Sr2MnSi2O7 (P-421m): calculated and measured properties

Lattice constant c
- experiment: 5.149 Å (melilite, tetragonal, 10 K, neutron powder diffraction)
- experiment: 5.159 Å (293 K, diffraction)
- calculated, PBE+U: 5.228 Å
- calculated, HSE06: 5.175 Å
- calculated, r²SCAN: 5.155 Å

Lattice constant a
- experiment: 8.121 Å (melilite, tetragonal, 10 K, neutron powder diffraction)
- calculated, PBE+U: 8.227 Å
- calculated, HSE06: 8.141 Å
- calculated, r²SCAN: 8.134 Å

Static dielectric constant
- experiment: 8.8 (polycrystal, microwave measurement)
- calculated, r2SCAN+U and HSE06: 8.8

Volume
- experiment: 14.21 Å³/atom (293 K, diffraction)
- calculated, HSE06: 14.29 Å³/atom
- calculated, r²SCAN: 14.2 Å³/atom
- calculated, r2SCAN+U+rVV10: 14.08 Å³/atom
- calculated, PBE+U: 14.75 Å³/atom
- calculated, r2SCAN+U: 14.25 Å³/atom